Simulation summary

MACE-MPA-0 (machine-learned potential) run on ScAuO2 (P63/mmc) finished: formation energy = -2.3 eV/atom
PET-OMat-S (machine-learned potential) run on VW2NbSi4 (Pmm2) (remark: doubtful: it relaxed to a cell whose proportions differ from the given one's by over 8%) finished: formation energy = -0.2 eV/atom
SevenNet-0 (machine-learned potential) run on tantalum monosulfide (P63/mmc) finished: formation energy = -0.7 eV/atom
DFT-r2SCAN run on AgCu2Ga (P4/mmm) finished: formation energy = 0.0 eV/atom
optB86b-vdW run on Cs2TeBr4I2 (C2/m) (remark: doubtful: it includes the strain energy of another functional's geometry) finished: formation energy = -1.3 eV/atom
vdW-DF-C09 run on CdNbPt2 (P4/mmm) finished: formation energy = -0.6 eV/atom
optPBE-vdW run on ordered Mg0.75Zn0.25Pt (I4/mmm) finished: formation energy = -0.8 eV/atom
DFT-PBEsol run on Ti5Nb3 (P4/mmm) finished: formation energy = 0.1 eV/atom
DFT-HSE06 run on ScGeSbS4 (R3m) (remark: doubtful: it includes the strain energy of another functional's geometry) finished: formation energy = -0.8 eV/atom
DFT-PBEsol run on ordered Hf0.5Zr0.5C (P4/mmm) finished: formation energy = -1.0 eV/atom
DFT-PBEsol run on LiAgTa2S6 (R3) finished: formation energy = -0.8 eV/atom
DFT-r2SCAN run on ordered AgGa0.5Al0.5S2 (I-4) finished: formation energy = -0.8 eV/atom
PET-MAD-S 1.6 (machine-learned potential) run on BaCd2AgGe (I4mm) finished: formation energy = -0.4 eV/atom
SOGGA run on lithium aluminate (R-3m) finished: formation energy = -2.5 eV/atom [experiment: LiAlO2 (P41212): formation enthalpy = -1190 kJ/mol (298 K, Kubaschewski's thermochemical tables)]
r2SCAN+SOC run on TaZrMoP3 (R3) finished: formation energy = -1.0 eV/atom
DFT-HSE06 run on BaLi2HfSe3S (Cm) (remark: doubtful: it includes the strain energy of another functional's geometry) finished: formation energy = -1.7 eV/atom
MACE-MPA-0+D3(BJ) (machine-learned potential) run on Mg2CdZnO4 (Cm) finished: formation energy = -2.1 eV/atom
DFT (LDA) run on ScIr2In (Fm-3m) finished: formation energy = -0.7 eV/atom
DFT-HSE06 run on KPt2As2 (I4/mmm) finished: formation energy = -0.5 eV/atom
SCAN+rVV10 run on Zn2BiSbO6 (R-3) finished: formation energy = -1.5 eV/atom
DFT-r2SCAN run on LaZr2Ir2 (I4/mmm) finished: formation energy = -0.9 eV/atom
TM run on Ca3SeSi2C (Cmmm) finished: formation energy = -0.5 eV/atom
mBEEF run on ordered LiTlS0.5Te1.5 (C2) finished: formation energy = -0.6 eV/atom
r2SCAN+D3(BJ) run on BiGaO2S (P4mm) finished: formation energy = -1.4 eV/atom
MS-PBEl run on InGa5As6 (R3) finished: formation energy = -0.3 eV/atom
TPSS run on TiV2C2 (R-3m) finished: formation energy = -0.7 eV/atom
DFT-r2SCAN run on LiHfPtAl (F-43m) finished: formation energy = -1.0 eV/atom
DFT-HSE06 run on Ta3Si4 (I4/mmm) finished: formation energy = -0.4 eV/atom
PET-OMat-S (machine-learned potential) run on Mg2ScAg (P4mm) finished: formation energy = -0.2 eV/atom
SevenNet-l3i5 (machine-learned potential) run on BaMgCu2 (R3m) finished: formation energy = -0.1 eV/atom
DFT-PBEsol run on ordered In2STe1.5Se0.5 (P1) finished: formation energy = -0.4 eV/atom
DFT-PBEsol run on barium iron tantalate (Fm-3m) (remark: not the ground state) finished: formation energy = -2.7 eV/atom